Computed values

Formula  Symmetry  System  Functional  Remark  Result  observed
CrB-type ZrAl  Cmcm  (130) facet  r2SCAN+rVV10  -  work function 4.17 eV  -
Mo2As3P  Cm  -  r2SCAN  -  shear modulus 104 GPa; Young's modulus 257 GPa  -
CuV2O6  P-1  -  r2SCAN+U  -  bulk modulus 39 GPa  -
yttrium germanide Y5Ge6  Cmmm  -  r2SCAN, from the optical spectrum  -  plasma energy of the free electrons 3.26 eV  -
barium zinc chloride BaZnCl4  Pbcn  -  r2SCAN+rVV10  -  magnetic moment 0.00 μB/atom  -
dysprosium tantalum oxide DyTaO4  P2/c  -  r2SCAN0  -  electronic permittivity 3.95; lowest optical vibration at Γ 113 cm⁻¹; highest vibration at Γ, with the longitudinal shift 863 cm⁻¹  electronic permittivity 4.66 (M'-type fergusonite, P2/a, ceramic, 300 K, infrared reflectivity fit)
Pr3O4Br  Cmcm  -  r2SCAN  -  electronic permittivity 3.89; lowest optical vibration at Γ 25 cm⁻¹; highest vibration at Γ, with the longitudinal shift 589 cm⁻¹  -
Ca2PI  R-3m  -  r2SCAN  -  density 3.33 g/cm³; energy above competing phases -61 meV/atom; cohesive energy 3.85 eV/atom  -
Sc-Ni-In compound Sc2NiIn8  P4/mmm  -  r2SCAN  -  bulk modulus 72 GPa  -
pyrophanite (MnTiO3)  R-3  -  Boltzmann equation in r2SCAN  without scattering by spins  ratio of the lattice thermal conductivity in r2SCAN at 300 K in the best direction to that in the worst 1.15; lattice thermal conductivity in r2SCAN at 300 K in the worst direction 7.16 W/(m K); mean lattice thermal conductivity at 300 K by the Boltzmann equation in r2SCAN 7.86 W/(m K)  -
lanthanum gallium oxide La3Ga5O12  Ia-3d  -  AMSET (on r2SCAN's bands)  -  mobility of electrons in the photodiode 122.3 cm²/(V s); mobility of holes in the photodiode 4.3 cm²/(V s)  -
In4Sb2S9  P-3c1  -  HSE06  -  theoretical least direct gap 1.53 eV; theoretical band gap with spin-orbit coupling 1.44 eV  -